With DFT (PBEsol), we obtain for the BaMn₂P₂(101) surface (I4/mmm) (film 3.6 angstroms in thickness) a work function of 4.00 eV. Calculations on a slab model of the (001) surface of TiGeSi (thickness ≈ 9 Å, indices referred to the ordered cell, Pd substituted for the outermost Ge) with SCAN yield a work function of 4.29 eV. Calculations on a two-dimensional structure of ScFeCl₆ with HSE03 yield an electron affinity of 5.85 eV. Calculations on a neutral Sb vacancy (VSb) (site 3 of 5) in ordered In₀.₂Al₀.₈Sb (P1) (30 atoms per supercell, pure elements as reference) with AM05 (remark: doubtful: it includes the strain energy of another functional's geometry) yield a formation energy of 2.83 eV. With MACE-MPA-0 (machine-learned potential), we obtain for the MnGe(001) surface (P2₁3) (film 9.4 angstroms in thickness) a surface energy of 1.24 J/m2. With r2SCAN+rVV10, we obtain for a two-dimensional structure of WSSe (Imm2) (1 monolayer) a hole mass (harmonic mean over directions) of 0.432 m_e. With MACE-MPA-0 (machine-learned potential), we obtain for B20 MnSi (P2₁3) a volume of 11.8 Å³/atom. When MnSi (P213) is measured, the volume is 11.82 Å³/atom (diffraction). With optB88-vdW, we obtain for wurtzite SnC (P6₃mc) a theoretical widest gap near the Fermi level of 1.397 eV and a theoretical gap between filled and empty levels of 1.397 eV. With DFT (PBE), we obtain for the CaGa₂As₂(112̄0) surface (R3̄m) (film 4.0 angstroms in thickness) an ionization potential of 4.07 eV. With DFT (r2SCAN), we obtain for a neutral Zn vacancy (6-fold site) in Zn2TiO4 (P4322) (28-atom cell, from the pure elements) a formation energy of 5.89 eV. With DFT (r2SCAN), we obtain for the C₂Si(112̄0) surface (P3m1) (film 5.9 angstroms in thickness) an ionization potential of 5.18 eV. Calculations on the ordered K₂Se₀.₅Te₀.₅(112̄0) surface (R3̄m) (film 8.3 angstroms in thickness) with HSE06@PBE yield a theoretical band gap of 2.40 eV.